Crystal	Space group	System	Theory	Remark	Result	lab value
tetragonal Hf2WIn	P4/mmm	-	optB88-vdW	-	formation energy from the elements -0.13 eV atom⁻¹	-
monoclinic SnSiGe3O9	C2	-	r²SCAN	-	calculated VBM–CBM gap 3.81 eV	-
orthorhombic magnesium molybdate (MgMoO4)	Cmcm	-	PBEsol	-	static refractive index n(0) averaged over directions 1.843	MgMoO4 (C2/m): refractive index 1.82 (powder, at 589 nm, least principal value, grain immersion in white light)
monoclinic ordered Mg0.6Zn0.4O	C2/m	-	r2SCAN+D4	-	mean electronic dielectric constant ε∞ 3.608; static refractive index n(0) averaged over directions 1.899	-
MoWS6	C2/m	-	LDA	-	polycrystalline transverse sound velocity 3.055 km s⁻¹; θD^el 385.8 K	-
tetragonal Rb2MgI4	I4/mmm	cell parameters taken from Cs2MgI4	BLYP	without LO-TO splitting	ω_max(Γ) 160 cm^-1	-
tetragonal ordered K0.5Na0.5AlSi	P4mm	-	LDA	-	atomic volume 21.9 Å³ per atom	-
cubic Co4FeNi3	Im-3m	-	MEAM (force field)	doubtful: the cell is unstable against strain in DFT	elastic stiffness c11 177.2 GPa; elastic stiffness c12 217.3 GPa; elastic stiffness c44 145.5 GPa	-
orthorhombic SnGe4Si	Imm2	external pressure of 4.5 GPa	GFN1-xTB (tight binding)	-	atomic volume 23.8 Å³ per atom	-
monoclinic Sc4NbTe4	C2/m	cell parameters taken from Sc4SbTe4	LDA	-	density of states within about 0.2 eV of the Fermi energy 0.636 states/eV per atom	-
triclinic CaVBr5Cl	P1	-	r2SCAN+rVV10	-	atomic volume 29.5 Å³ per atom	-
hexagonal W2GaC	P63/mmc	external pressure of 1.5 GPa	HSE12	-	density of states within about 0.2 eV of the Fermi energy 0.384 states/eV per atom	-